Simulation summary

At the DFT-PBEsol level, Pb₂CdSnS₄ (R3m) shows a K_0 of 66 GPa.
According to DFT (r2SCAN), Ru2NiAl3 (P-3m1) (at 2.5 GPa) has an electronic DOS in a window of about ±0.2 eV centered on the Fermi energy of 0.214 states/eV per atom.
At the mBEEF level, ordered Sr₀.₈Ca₀.₂S (I4/mmm) shows a mean atomic volume of 27.3 A^3/atom.
According to DFT (r2SCAN), HfV₂MoO₆ (R3) (remark: doubtful) has a largest local magnetic moment (spin contribution) of 2.003 μB.
According to Tersoff (force field), Si₃C (Imm2) ((001) in-plane biaxial strain of -1.5%) has a softest optical mode frequency at q = 0 (negative if unstable) of 179.0 1/cm.
According to DFT-PBEsol, Fe₂Pd₅Pt (I4/mmm) has an electronic DOS in a window of about ±0.4 eV centered on the Fermi energy of 1.037 states/eV per atom, a spin polarization ratio near the Fermi energy of -47.54 %, an isotropic shear modulus μ (Hill approximation) of 80.59 GPa, an isotropic Young's modulus in the Voigt–Reuss–Hill (VRH) scheme of 214.3 GPa, a max. Γ phonon freq. (computed cell) of 261.3 1/cm and a largest local magnetic moment (spin contribution) of 3.300 μB.
At the hybrid DFT (HSE06) level, Ba₂Sb (I4/mmm) (remark: doubtful) shows an electronic DOS in a window of about ±0.4 eV centered on the Fermi energy of 0.398 states/eV per atom.
At the MACE-MPA-0 (machine-learned potential) level, BaPtBiO₆ (P312) shows a K_0 of 73 GPa.
According to DFT (r2SCAN), Rb₃AsSe₄ (I-43m) has a mean atomic volume of 35.5 A^3/atom.
At the HISS level, ordered Hg₀.₂₅Zn₀.₇₅S₀.₂₅Te₀.₇₅ (R3m) shows a mean atomic volume of 27.6 A^3/atom.
At the HSE06+BSE level, Li₂GaScO₄ (I-4) (with the lattice vectors of Li₂GaAlO₄) shows a binding energy of the lowest zero-momentum exciton of 0.735 eV, an energy of the first bright exciton of 5.857 eV and an index of refraction at 589 nm (excitons included) of 1.879.
At the DFT (LDA) level, Sr2Zn2Al (Immm) shows a mean atomic volume of 24.2 A^3/atom.
According to DFT (r2SCAN), CaMg₂Sb₂ (P-3m1) (+1.5% [11-20] uniaxial strain) has a mean atomic volume of 28.7 A^3/atom. When unstrained CaMg2Sb2 (P-3m1) is measured, the volume is 28.51 Å³/atom (diffraction).
According to OFR2, CaCd₂GeSi (I4mm) has an electronic DOS in a window of about ±0.2 eV centered on the Fermi energy of 0.390 states/eV per atom.
At the SOGGA level, BeCdO₂ (I-42d) (external pressure of 6 GPa) shows a mean atomic volume of 9.9 A^3/atom.
At the PET-MAD-S 1.6+D3(BJ) (machine-learned potential) level, Cu₂CdSiSe₂Te₂ (Fmm2) (remark: without LO-TO splitting) shows a maximum zone-center phonon frequency (no LO-TO splitting) of 379 1/cm.
According to DFT (r2SCAN), Hf₃GeO₈ (C2/m) has a mean atomic volume of 11.7 A^3/atom.
At the PBEsol+U level, europium dicarbide (EuC₂) (I4/mmm) shows a net magnetization of 2.27 μB per atom. When EuC2 (C2/c) is measured, the saturation moment per atom is 2.233 μB (ceramic, 2.5 K, vibrating sample magnetometry up to 14 T).
At the DFT (r2SCAN) level, Ba2O8I3Br (C2) shows a total (electronic + ionic) dielectric constant of 7.3.
According to r2SCAN+D3(BJ), RbIF₂ (P6₃/mmc) (remark: doubtful: it includes the strain energy of another functional's geometry) has a formation energy of -2.07 eV/atom.
At the r2SCAN+D4 level, CsLiTeO₄ (F-43m) shows a m_e* of 0.71 m_e.
According to DFT (r2SCAN), Ga₆P₂As₃Sb (P-4m2) ((001) in-plane biaxial strain of +2%) has a softest optical mode frequency at q = 0 (negative if unstable) of 52.18 1/cm.
According to r2SCAN+SOC, ordered Mg₀.₂Cd₀.₄Hg₀.₄Se (R3m) (remark: doubtful: the gap is so narrow that the bands may be inverted) has a m_e* of 0.05 m_e.
According to HISS, NaRb₂TlCl₆ (R-3) (remark: doubtful) has a harmonic average of the effective mass of holes over crystal directions of 1.819 m_e.
At the hybrid DFT (HSE06) level, wurtzite zinc(II) oxide ((10-10) in-plane biaxial strain of -2.4%) shows a calculated band gap of 2.52 eV. Measurements on unstrained ZnO (P63mc) find a band gap of 3.2 eV (bulk).
At the DFT (r2SCAN) level, cotunnite hafnium dioxide ((001) in-plane biaxial strain of +1.2%) shows a d_max from Hf to its first coordination shell of 2.572 Å and a relative change in the (001) interplanar spacing of -0.988 %.
According to DFT (LDA), Ir3RhCu (Cm) has a calculated band gap of 0.00 eV.
At the DFT (LDA) level, HfZrIn (P4/nmm) ((110) in-plane biaxial strain of -2.4%) shows a calculated band gap of 0.00 eV.
According to TPSS, MgSc2Ga (Fm-3m) has an electronic DOS in a window of about ±0.2 eV centered on the Fermi energy of 0.699 states/eV per atom and an average electron speed at the Fermi level of 2.746 10⁵ m/s.
At the DFT-PBEsol level, ordered Cs₀.₂₅K₀.₂₅Rb₀.₅MgSb (I4mm) shows a longitudinal sound velocity v_l (polycrystalline) of 3.193 km s⁻¹, a S-wave velocity of the polycrystalline material of 1.863 km s⁻¹ and a θ_D^el of 191.1 K.
At the SevenNet-l3i5+D3(BJ) (machine-learned potential) level, Cs2LiAlCl6 (Fm-3m) (at 1 GPa) shows a mean atomic volume of 24.4 A^3/atom.
According to r2SCAN+SOC, V₈Rh (I4/mmm) (remark: doubtful: it includes the strain energy of another functional's geometry) has a formation energy of -0.19 eV/atom.